C6H6N2O4S (Cc): theory against experiment

Volume. Calculations give 9.972 Å³/atom with r²SCAN+D3(BJ), 10.04 Å³/atom with r²SCAN+D4, 9.953 Å³/atom with PET-MAD-S 1.6+D3(BJ) (machine-learned potential), 10.06 Å³/atom with rVV10, 10.33 Å³/atom with SevenNet-0+D3(BJ) (machine-learned potential) and 10.14 Å³/atom with HSE06+D3. Experiment gives 10.65 Å³/atom (291 K, diffraction).